Crystal & Space group & System & Functional & Remark & Result & experimental value \\
\hline
NdBi$_2$ & Cmce & - & r2SCAN+rVV10 & 4f moments left out & magnetic moment per atom 0.00 μ_B/atom & - \\
SrI$_2$ & Pnma & - & r2SCAN & - & calculated density 4.30 g/cm³; energy above the convex hull of competing phases -693 meV/atom; cohesive energy per atom 3.39 eV per atom & SrI2 (Pbca): density = 4.42 g/cm³, cohesive energy = 3.23 eV per atom (heats of formation) \\
AlTaO$_4$ & I4$_1$/a & - & PBEsol & - & magnetic moment per atom 0.00 μ_B/atom & - \\
Ra$_3$SrSi$_2$O$_8$ & P$\bar{3}$m1 & - & HSE06 & - & calculated energy band gap 5.59 eV & - \\
Y$_2$CuHfO$_6$ & Ibca & - & r2SCAN & - & cell volume per atom 13.2 Å^3/atom & - \\
CsMn$_4$NCl$_6$ & F$\bar{4}$3m & - & r2SCAN+U+rVV10 & - & formation energy per atom -1.47 eV per atom & - \\
Ca$_3$TbAlTi$_3$O$_{12}$ & Pc & - & B3LYP & 4f levels left out & calculated energy band gap 4.63 eV & - \\
PmP$_2$O$_6$Br & P$\bar{1}$ & - & r2SCAN+rVV10 & - & formation energy per atom -2.66 eV per atom & - \\
cubic Li$_3$Sb & - & - & HSE06 & - & calculated smallest valence-to-conduction band separation at the same k-point 3.03 eV & Li3Sb (Fm-3m): smallest direct gap = 3.1 eV (film, optical) \\
ScNbF$_7$ & P2$_1$ & - & HSE06+D3 & - & formation energy per atom -3.54 eV per atom & - \\
Na$_2$HfGeO$_5$ & P2$_1$/c & ISPIN = 1 & r2SCAN & - & cell volume per atom 14.3 Å^3/atom & - \\
RhVOF$_4$ & P1 & - & r2SCAN+U & - & calculated density 4.90 g/cm³; energy above the convex hull of competing phases 26 meV/atom & - \\